GeSi5 (Cmc2_1, No. 36); HSE06@PBE; theoretical band gap Eg: 0.97 eV
MoReS3Se (P3m1, No. 156); PBEsol; electronic density of states near the Fermi level (within about 0.2 eV): 0.601 states/eV per atom; maximum site-projected spin moment: 0.000 Bohr magnetons
Ge2MoCrTe6, atomically thin sheet, +1% in-plane uniaxial strain perpendicular to the shortest lattice vector; PW91; maximum site-projected spin moment: 3.341 Bohr magnetons; E(ε) − E(0): 0.684 meV atom⁻¹; 2D uniaxial stress σ (positive in tension): 0.510 N/m
Hf3NbN4 (R-3m, No. 166), -3% biaxial strain in (0001), no Poisson relaxation; PBE; mean NN distance: 2.201 Å; shortest N–X distance (X in the first shell): 2.185 Å; longest N bond length in the first coordination shell: 2.225 Å
Sc2Al3B3N8 (Pm, No. 6), at p = 8 GPa; PBEsol; average electron effective mass: 1.23 m₀
Pb2ZrTaO6 (P4/mmm, No. 123), biaxially strained by -1.5% in the (001) plane; WC; average volume per atom: 13.5 Å^3/atom
HfZrMo2N4 (Pmm2), Pmm2 order with 46% unlike pairs; PBEsol; average volume per atom: 10.6 Å^3/atom
Ag2PdSn (Pm); MACE-MPA-0 (machine-learned potential); bulk elastic modulus: 78 GPa
ScInNb2O8 (P2); PBE (remark: doubtful); hole effective mass mh* harmonically averaged over directions: 2.529 m₀
vacancy-ordered double perovskite rubidium hexachlorotitanate (Fm-3m, No. 225), fixed K2TiCl6 cell; HSE06; theoretical band gap Eg: 3.48 eV
Ag2In (Pmm2, No. 25), biaxially strained by +2.4% in the (100) plane; PBE+D3 (remark: doubtful); E(ε) − E(0): 7.458 meV atom⁻¹
PbSb (P6/mmm, No. 191); WC; electronic density of states near the Fermi level (within about 0.2 eV): 0.583 states/eV per atom; mean Fermi speed: 12.73 10⁵ m/s
Al7P3Sb4 (Imm2, No. 44); PBE; average volume per atom: 25.9 Å^3/atom
ScSbO4 (Cmmm), +5.4% shear strain between [001] and [010]; mBJ (remark: doubtful: the differences between the cells may be largely numerical noise or rounding); average electron effective mass: 0.42 m₀
BaSi2 (P-3m1), on the lattice of CaSi2; PBEsol (remark: doubtful); mean Fermi speed: 5.804 10⁵ m/s
MgSc2O4 (I4/mmm, No. 139); SevenNet-l3i5 (machine-learned potential); wavenumber of the lowest-lying optical phonon at the Brillouin zone centre (negative if imaginary): -211.9 cm^-1
Cs2PbSnBr6 (P4/mmm), +3.6% uniaxial strain along [100], other dimensions held; PBE0; theoretical band gap Eg: 2.47 eV
Sc2AuCdGe2 (Pmm2, No. 25); LDA; theoretical band gap Eg: 0.00 eV
PbCdSe2 (P3m1, No. 156); PBEsol (remark: doubtful); average electron effective mass: 0.25 m₀
Mn2SnSi (P-6m2, No. 187); PET-OMat-S (machine-learned potential); average volume per atom: 16.0 Å^3/atom
CuVP2S6 (C2); LDA; theoretical band gap Eg: 0.00 eV
Sr2ZrTiO6 (P4/mcc, No. 124); PBEsol; average volume per atom: 12.8 Å^3/atom
TaVF (Cm, No. 8), biaxially strained by +2% in the (001) plane; LDA; longest V bond length in the first coordination shell: 2.190 Å; strain component in the direction normal to (001): -1.435 %
ZrTiSe4 (P21/m); LDA; average volume per atom: 20.7 Å^3/atom [experiment: ZrTiSe4 (P2/m): volume 23.13 Å³/atom (diffraction)]